Sc2YAlO6 (space group P-6m2) by PBE0 → calculated minimum direct band gap 5.888 eV
ordered In0.6Al0.4As (space group Imm2) by HSEsol → calculated minimum direct band gap 1.200 eV
SrAl2HfO6 (space group I-42m) by r2SCAN meta-GGA → calculated minimum direct band gap 3.714 eV
cadmium indium selenide (space group I-42m), 3 GPa by DFT (PBE) → calculated minimum direct band gap 0.732 eV; vs experimental value: CdIn2Se4 (β) at ambient pressure: smallest direct gap 1.49 eV (300 K, unpolarized, absorption)
yttrium orthoaluminate (space group Imma) by DFT-LDA → calculated minimum direct band gap 4.314 eV
SnZnO2 (space group P4mm) by r²SCAN+rVV10 → calculated minimum direct band gap 2.026 eV
BiIn3O6 (space group R3), +2% (0001) biaxial strain by DFT (PBE) → calculated minimum direct band gap 2.229 eV
PbCdBr4, 2D form by HSE06 hybrid DFT → calculated minimum direct band gap 4.577 eV
In2Au2O3S3 (space group C2), -2% (100) biaxial strain by HSE06@PBE → calculated minimum direct band gap 1.750 eV
3C-silicon carbide (space group F-43m), +1% (001) biaxial strain by GFN1-xTB (tight binding) → calculated minimum direct band gap 3.809 eV; vs experimental value: unstrained SiC (3C, F-43m): smallest direct gap 6.0 eV (298 K)
ordered Mg0.5Zn0.5Te (space group R3m) by HSE06@PBE → calculated minimum direct band gap 2.173 eV
HfZrTi2O8 (space group C222), -1% biaxial strain in the (100) plane by vdW-DF → calculated minimum direct band gap 2.095 eV
germanium telluride, 2D form, biaxially strained in plane by +1% by HSE06@PBE → calculated minimum direct band gap 1.274 eV
SnSSe (space group P21/m), -0.8% (100) biaxial strain by DFT-LDA → calculated minimum direct band gap 0.665 eV
cubic hafnium oxide, 9 GPa by HSE06@PBE → calculated minimum direct band gap 5.691 eV; vs experimental value: HfO2 (monoclinic, P21/c) at ambient pressure: smallest direct gap 5.61 eV (powder, 300 K, diffuse reflectance)
montroydite (mercuric oxide) by DFT-LDA → calculated minimum direct band gap 1.450 eV